Simulation summary

Q: What does DFT-PBE give for thortveitite (Sc2Si2O7) (+2% biaxial strain in the (001) plane)?
A: The cell parameter a is 6.684 angstrom, the length of lattice vector b is 8.750 angstrom, the c-axis length is 4.655 angstrom, the ρ is 3.239 g/cm^3, the average nearest-neighbor distance ⟨d_NN⟩ is 1.730 angstrom and the distance from silicon to the closest atom in its first coordination shell is 1.632 angstrom.
In experiments on Sc2Si2O7 (C2/m), a = 6.503, b = 8.498, c = 4.682 Å (structure refinement, on the paper's own axes). In experiments on unstrained Sc2Si2O7 (C2/m), the density is 3.39 g/cm³.

Q: What does DFT-PBEsol give for a sheet of Fe2PCl?
A: The cell parameter a is 3.414 angstrom, the thickness between the outermost atoms is 3.156 angstrom and the longest Fe bond length in the first coordination shell is 2.414 angstrom.

Task: estimate the DFT-PBEsol result for CdZnSSe (Pmc21) (+2.4% uniaxial strain along [010]).
Answer: cell parameter a 3.956 angstrom, length of lattice vector b 7.212 angstrom, c-axis length 6.624 angstrom, ρ 5.076 g/cm^3, average nearest-neighbor distance ⟨d_NN⟩ 2.424 angstrom and distance from cadmium to the closest atom in its first coordination shell 2.534 angstrom

Q: What does PBE+U give for BaMn2As2O8 (R-3)?
A: The cell parameter a is 5.206 angstrom and the c-axis length is 23.78 angstrom.

Q: What does DFT-PBE give for Hg2Zn2S3Se (P3m1)?
A: The cell parameter a is 4.075 angstrom, the c-axis length is 27.05 angstrom, the ρ is 6.037 g/cm^3, the average nearest-neighbor distance ⟨d_NN⟩ is 2.447 angstrom, the distance from zinc to the closest atom in its first coordination shell is 2.336 angstrom and the longest Zn bond length in the first coordination shell is 2.494 angstrom.

Q: What does PBE+D3(BJ) give for ordered AlSe0.5S0.5 (R3m) (R3m order with 33% unlike pairs)?
A: The cell parameter a is 3.637 angstrom, the c-axis length is 47.96 angstrom, the ρ is 2.993 g/cm^3 and the average nearest-neighbor distance ⟨d_NN⟩ is 2.382 angstrom.

Q: What does DFT-r2SCAN give for Ga2BP3 (P3m1)?
A: The cell parameter a is 3.647 angstrom, the c-axis length is 9.033 angstrom, the ρ is 3.882 g/cm^3 and the average nearest-neighbor distance ⟨d_NN⟩ is 2.162 angstrom.

Q: What does DFT-PBEsol give for BaSrTi2O6 (Pmm2) (-1% biaxial strain in the (100) plane) (remark: doubtful: the cell's symmetry or starting geometry may have kept it from a lower structure)?
A: The cell parameter a is 3.959 angstrom, the c-axis length is 3.941 angstrom, the ρ is 5.699 g/cm^3, the average nearest-neighbor distance ⟨d_NN⟩ is 2.082 angstrom, the distance from oxygen to the closest atom in its first coordination shell is 1.883 angstrom and the longest O bond length in the first coordination shell is 1.988 angstrom.

Q: What does DFT-r2SCAN give for RbKCa2F6 (Fm-3m)?
A: The cell parameter a is 8.886 angstrom, the ρ is 3.017 g/cm^3, the average nearest-neighbor distance ⟨d_NN⟩ is 2.406 angstrom, the distance from potassium to the closest atom in its first coordination shell is 3.142 angstrom and the longest K bond length in the first coordination shell is 3.142 angstrom.

Q: What does DFT-PBEsol give for TiSi6C7 (R3m) (+0.75% biaxial strain in the (0001) plane)?
A: The cell parameter a is 3.127 angstrom, the c-axis length is 53.72 angstrom, the ρ is 3.290 g/cm^3, the average nearest-neighbor distance ⟨d_NN⟩ is 1.901 angstrom, the distance from titanium to the closest atom in its first coordination shell is 1.982 angstrom and the longest Ti bond length in the first coordination shell is 2.055 angstrom.

Q: What does DFT-PBEsol give for costibite (CoSbS) (-1% biaxial strain in the (100) plane)?
A: The cell parameter a is 3.611 angstrom, the length of lattice vector b is 4.739 angstrom, the c-axis length is 5.697 angstrom, the ρ is 7.247 g/cm^3, the average nearest-neighbor distance ⟨d_NN⟩ is 2.298 angstrom and the distance from antimony to the closest atom in its first coordination shell is 2.438 angstrom.
In experiments on CoSbS (Pmn21), a = 3.608, b = 4.873, c = 5.852 Å (diffraction, on the paper's own axes). In experiments on unstrained CoSbS (costibite, Pmn21), the density is 6.89 g/cm³ (calculated from cell, X-ray).

Task: estimate the PBE+D3(BJ) result for In4TeSe2S (P3m1).
Answer: cell parameter a 4.071 angstrom, c-axis length 16.76 angstrom, ρ 5.362 g/cm^3 and average nearest-neighbor distance ⟨d_NN⟩ 2.679 angstrom

Task: estimate the rev-vdW-DF2 result for TaWSe2Te2 (P3m1) (+2% biaxial strain in the (0001) plane).
Answer: cell parameter a 3.557 angstrom, c-axis length 13.42 angstrom, ρ 8.782 g/cm^3, average nearest-neighbor distance ⟨d_NN⟩ 2.658 angstrom, distance from tungsten to the closest atom in its first coordination shell 2.591 angstrom and longest W bond length in the first coordination shell 2.751 angstrom

Task: estimate the DFT-r2SCAN result for α-AgSbS2 (C2/c).
Answer: cell parameter a 12.78 angstrom, length of lattice vector b 4.616 angstrom, c-axis length 13.26 angstrom, ρ 5.043 g/cm^3, average nearest-neighbor distance ⟨d_NN⟩ 2.455 angstrom and β angle of the conventional unit cell 98.59 deg
Experiment gives it a = 12.859, c = 13.227 Å (295 K, powder XRD, on the paper's own axes) and a density of 5.19 g/cm³ (miargyrite).

Q: What does DFT-PBEsol give for Pd2Ge (P63/mmc) (at 10 GPa)?
A: The cell parameter a is 4.217 angstrom, the c-axis length is 5.427 angstrom, the ρ is 11.34 g/cm^3, the average nearest-neighbor distance ⟨d_NN⟩ is 2.528 angstrom, the distance from germanium to the closest atom in its first coordination shell is 2.435 angstrom and the longest Ge bond length in the first coordination shell is 2.787 angstrom.
In the lab, Pd2Ge (Fe2P type, P-62m) at ambient pressure shows a density of 10.69 g/cm³ (X-ray density).

Task: estimate the DFT-PBEsol result for ordered Ta0.5Nb0.5C (P-6m2) (at 3 GPa).
Answer: cell parameter a 3.078 angstrom, c-axis length 5.297 angstrom, ρ 11.38 g/cm^3, average nearest-neighbor distance ⟨d_NN⟩ 2.216 angstrom and average of the 6 shortest interatomic distances from the C site 2.216 angstrom

Q: What does PBE+D3(BJ) give for Hf4Se7Te (Pm) (+2% biaxial strain in the (001) plane)?
A: The cell parameter a is 6.577 angstrom, the length of lattice vector b is 3.807 angstrom, the c-axis length is 12.27 angstrom, the ρ is 7.539 g/cm^3, the average nearest-neighbor distance ⟨d_NN⟩ is 2.692 angstrom and the distance from selenium to the closest atom in its first coordination shell is 2.658 angstrom.

Task: estimate the DFT (LDA) result for alpha-quartz SiO2 (P3_221) (-1.6% biaxial strain in the (0001) plane).
Answer: cell parameter a 4.774 angstrom, c-axis length 5.370 angstrom, ρ 2.824 g/cm^3, average nearest-neighbor distance ⟨d_NN⟩ 1.602 angstrom, distance from oxygen to the closest atom in its first coordination shell 1.602 angstrom and longest O bond length in the first coordination shell 1.608 angstrom
Experiment gives unstrained SiO2 (α-quartz, P3121) a = 4.91, c = 5.41 Å. Experiment gives unstrained SiO2 (β-quartz (low-temperature form, trigonal), P3121) a density of 2.65 g/cm³ (293 K).

Q: What does DFT-PBE give for Ba3Ti2SnO9 (Cmmm) (+2% biaxial strain in the (001) plane)?
A: The cell parameter a is 5.885 angstrom, the length of lattice vector b is 17.66 angstrom, the c-axis length is 4.041 angstrom, the ρ is 6.093 g/cm^3, the average nearest-neighbor distance ⟨d_NN⟩ is 2.195 angstrom and the distance from oxygen to the closest atom in its first coordination shell is 2.018 angstrom.

Task: estimate the DFT-PBE result for Al2InN3 (Cmc2_1) (+1.5% biaxial strain in the (001) plane).
Answer: cell parameter a 9.981 angstrom, length of lattice vector b 5.740 angstrom, c-axis length 5.202 angstrom, ρ 4.698 g/cm^3, average nearest-neighbor distance ⟨d_NN⟩ 1.967 angstrom and distance from nitrogen to the closest atom in its first coordination shell 1.919 angstrom

Task: estimate the DFT-PBEsol result for ScGa2AlO6 (R3) (-1.2% uniaxial strain along [0001]).
Answer: cell parameter a 5.055 angstrom, c-axis length 13.25 angstrom, ρ 5.221 g/cm^3, average nearest-neighbor distance ⟨d_NN⟩ 1.922 angstrom, distance from scandium to the closest atom in its first coordination shell 2.024 angstrom and longest Sc bond length in the first coordination shell 2.188 angstrom

Task: estimate the DFT-PBEsol result for GaAlN2 (P3m1) (at 5 GPa).
Answer: cell parameter a 3.122 angstrom, c-axis length 10.10 angstrom, ρ 4.860 g/cm^3, average nearest-neighbor distance ⟨d_NN⟩ 1.896 angstrom, distance from aluminum to the closest atom in its first coordination shell 1.883 angstrom and longest Al bond length in the first coordination shell 1.893 angstrom

Task: estimate the DFT-PBE result for beta-FeB (Pnma) (+2.4% biaxial strain in the (001) plane).
Answer: cell parameter a 5.540 angstrom, length of lattice vector b 3.017 angstrom, c-axis length 3.928 angstrom, ρ 6.744 g/cm^3, average nearest-neighbor distance ⟨d_NN⟩ 1.967 angstrom and distance from boron to the closest atom in its first coordination shell 1.812 angstrom
Experimentally, FeB (Pnma) has a = 5.505 Å (powder XRD, on the paper's own axes). Experimentally, unstrained FeB (Pnma) has a density of 6.75 g/cm³.

Q: What does DFT-PBE give for Ho3Fe2Rh2Ge4 (Immm)?
A: The cell parameter a is 3.918 angstrom, the length of lattice vector b is 4.193 angstrom and the c-axis length is 24.54 angstrom.

Task: estimate the PBE+D3(BJ) result for 1T'-MoTe2 (+1.5% biaxial strain in the (001) plane).
Answer: cell parameter a 6.432 angstrom, length of lattice vector b 3.521 angstrom, c-axis length 13.08 angstrom, ρ 7.895 g/cm^3, average nearest-neighbor distance ⟨d_NN⟩ 2.732 angstrom and distance from molybdenum to the closest atom in its first coordination shell 2.699 angstrom
As measured, MoTe2 (1T' monoclinic, P21/m) has a = 6.339, b = 3.466, c = 13.844 Å (X-ray diffraction, on the paper's own axes). As measured, unstrained MoTe2 (β, monoclinic, P21/m) has a density of 7.67 g/cm³.

Task: estimate the DFT-PBEsol result for ordered Hg0.5Zn0.5Te (P3m1) (+0.5% uniaxial strain along [0001]).
Answer: cell parameter a 4.429 angstrom, c-axis length 7.362 angstrom, ρ 6.920 g/cm^3, average nearest-neighbor distance ⟨d_NN⟩ 2.688 angstrom, distance from mercury to the closest atom in its first coordination shell 2.790 angstrom and longest Hg bond length in the first coordination shell 2.799 angstrom

Task: estimate the DFT-PBE result for ordered Hf0.5Zr0.5O2 (Pmmn) (+2.4% biaxial strain in the (001) plane).
Answer: cell parameter a 3.692 angstrom, length of lattice vector b 3.692 angstrom, c-axis length 10.42 angstrom, ρ 7.803 g/cm^3, average nearest-neighbor distance ⟨d_NN⟩ 2.095 angstrom and distance from hafnium to the closest atom in its first coordination shell 2.090 angstrom

Task: estimate the DFT-PBE result for ordered MnSi0.25Ge0.75 (R3).
Answer: cell parameter a 6.685 angstrom, c-axis length 8.090 angstrom, ρ 7.410 g/cm^3, average nearest-neighbor distance ⟨d_NN⟩ 2.393 angstrom, distance from germanium to the closest atom in its first coordination shell 2.410 angstrom and longest Ge bond length in the first coordination shell 2.940 angstrom

Q: What does DFT-PBEsol give for HfTi3CN (Amm2)?
A: The cell parameter a is 3.118 angstrom, the length of lattice vector b is 6.981 angstrom, the c-axis length is 7.285 angstrom, the ρ is 7.290 g/cm^3, the average nearest-neighbor distance ⟨d_NN⟩ is 2.107 angstrom and the distance from carbon to the closest atom in its first coordination shell is 2.095 angstrom.

Q: What does DFT-PBEsol give for ordered Ge0.1Si0.9 (R3m) (-1.6% uniaxial strain along [0001])?
A: The cell parameter a is 3.871 angstrom, the c-axis length is 46.47 angstrom, the ρ is 2.688 g/cm^3, the average nearest-neighbor distance ⟨d_NN⟩ is 2.339 angstrom, the distance from germanium to the closest atom in its first coordination shell is 2.372 angstrom and the longest Ge bond length in the first coordination shell is 2.378 angstrom.

Q: What does DFT-PBEsol give for TiTaO4 (Cmmm) (at 15 GPa)?
A: The cell parameter a is 6.501 angstrom, the length of lattice vector b is 6.615 angstrom, the c-axis length is 2.926 angstrom, the ρ is 7.728 g/cm^3, the average nearest-neighbor distance ⟨d_NN⟩ is 1.948 angstrom and the average of the 6 shortest interatomic distances from the Ti site is 1.947 angstrom.

Task: estimate the DFT-PBEsol result for AuGaSeTe (R3m) (+1% biaxial strain in the (0001) plane).
Answer: cell parameter a 4.338 angstrom, c-axis length 20.25 angstrom, ρ 7.144 g/cm^3, average nearest-neighbor distance ⟨d_NN⟩ 2.508 angstrom, distance from tellurium to the closest atom in its first coordination shell 2.739 angstrom and (0001) out-of-plane strain -0.694 %